r²SCAN predicts that rhombohedral Li5CN3 (space group R32) has a mean atomic volume of 8.6 A^3/atom.
r²SCAN predicts that GdNi3B2 (space group P6/mmm) has a mean atomic volume of 11.1 A^3/atom.
Measurements on AgBiTe2 (phase not stated) find a density of 8.14 g/cm³ (X-ray density). r2SCAN+rVV10 predicts that cubic AgBiTe2 (space group Fd-3m) has a crystal density of 8.18 g/cm3, an energy relative to competing phases of 13 meV per atom and an E_coh per atom of 2.87 eV/atom.
r2SCAN+U gives MnFeO2(OH)2 (space group P21) a mean atomic volume of 8.5 A^3/atom.
r2SCAN+U gives tetragonal FeClF2 (space group P4_2/mnm) a crystal density of 3.54 g/cm3 and an energy relative to competing phases of 40 meV per atom.
HSE gives tetragonal Cs2ZnPdF6 (space group I4/mmm) a calculated E_g (direct) of 3.65 eV.
an optimally tuned hybrid (PBE-based) gives monoclinic KAuCl3 (space group C2/m) a SR exact-exchange weight from optimal tuning of 34.4 % and a ⟨r²⟩ − ⟨r⟩² of the Wannier function used for tuning of 3.24 Å².
r2SCAN+rVV10 predicts that monoclinic Eu2SiO3S (space group C2/m) has a maximum local moment m_max of 6.75 μ_B, a magnetization of 1.50 T and a lowest energy among non-FM spin configurations, referenced to FM of 4 meV per magnetic atom.
r²SCAN gives LuBiF6 (space group Pmn21) a net magnetization of 0.00 μ_B/atom.
HSEsol predicts that Li2AuAs (space group Cmcm) has a calculated E_g of 0.00 eV.
GGA-PBE gives BaAlSi (space group P213) a ΔH_f of -0.31 eV/atom.
r2SCAN+rVV10 gives tetragonal TlCuO (space group I-4) a crystal density of 8.66 g/cm3, an energy relative to competing phases of 30 meV per atom and an E_coh per atom of 3.69 eV/atom.
r2SCAN+D4 predicts that cubic CuBr (space group Fm-3m) has a net magnetization of 0.00 μ_B/atom.
In experiments on UO2 (Fm-3m), the density is 10950 kg/m³ (300 K) and the cohesive energy is 7.1657 eV per atom (0 K). r²SCAN gives cotunnite-type UO2 a crystal density of 11.61 g/cm3 and an E_coh per atom of 7.26 eV/atom.
r2SCAN+U gives orthorhombic BaSr3Fe4O11 (space group Cmmm) a maximum local moment m_max of 3.84 μ_B, a magnetization of 0.00 T and a lowest energy among non-FM spin configurations, referenced to FM of -117 meV per magnetic atom.
GGA-PBE gives tetragonal MgAu3 (space group I4/mmm) a bulk modulus of 113 GPa.
GGA-PBE predicts that orthorhombic Na2CoS2 (space group Ibam) has a net magnetization of 0.00 μ_B/atom.
GGA-PBE gives CaBeSiO4 (space group Cc) a mean atomic volume of 11.3 A^3/atom.
r2SCAN+rVV10 predicts that Ge2As4Te3 (space group P-3m1) has a calculated E_g of 0.00 eV.
r²SCAN gives tetragonal NbW2O3 (space group P4/mmm) a net magnetization of 0.15 μ_B/atom.
r²SCAN gives triclinic ZnIn3AsS4 (space group P1) a ΔH_f of -0.70 eV/atom.
As measured, TiNbVAl (bcc, Im-3m) has a density of 5.5 g/cm³. r²SCAN predicts that cubic TiNbVAl (space group F-43m) has a crystal density of 5.59 g/cm3, an energy relative to competing phases of 2 meV per atom, an E_coh per atom of 5.13 eV/atom and a total density of states (TDOS) at E_F of 0.33 per eV per atom.
GGA-PBE gives orthorhombic Gd2Cu7 (space group Cmcm) a mean atomic volume of 15.7 A^3/atom.
r²SCAN predicts that trigonal Bi4FeSe4 (space group P-3m1) has a ΔH_f of -0.24 eV/atom.
Experimentally, CuH (P63mc) has a volume of 8.36 Å³/atom (diffraction). r2SCAN+rVV10 predicts that rock-salt CuH has a mean atomic volume of 7.0 A^3/atom.
r²SCAN gives rhombohedral TlAsF6 (space group R-3) a net magnetization of 0.00 μ_B/atom.
r²SCAN predicts that hexagonal Mn3Bi2Sb (space group P6_3/mmc) has a crystal density of 8.27 g/cm3, an energy relative to competing phases of 4 meV per atom, an E_coh per atom of 2.90 eV/atom and a total density of states (TDOS) at E_F of 0.38 per eV per atom.
an optimally tuned hybrid (PBE-based) gives cubic Rb3TaS4 (space group I-43m) a SR exact-exchange weight from optimal tuning of 31.1 % and a ⟨r²⟩ − ⟨r⟩² of the Wannier function used for tuning of 2.32 Å².
r²SCAN gives tetragonal KNiMnS2 (space group P4/nmm) a ΔH_f of -0.89 eV/atom.
DD-RSH-CAM with spin-orbit coupling predicts that tetragonal Ag2MgGeS4 (space group I-42m) has a calculated difference between the lowest direct and fundamental band gaps (E_dir − E_g) in DD-RSH-CAM of 0.00 eV.
r²SCAN predicts that hexagonal Ti2Cd3C (space group P6_3/mmc) has a mean atomic volume of 16.9 A^3/atom.
In experiments on CaTe (Fm-3m), the volume is 31.93 Å³/atom (diffraction). GGA-PBE gives CaTe (space group P63/mmc) a mean atomic volume of 33.0 A^3/atom.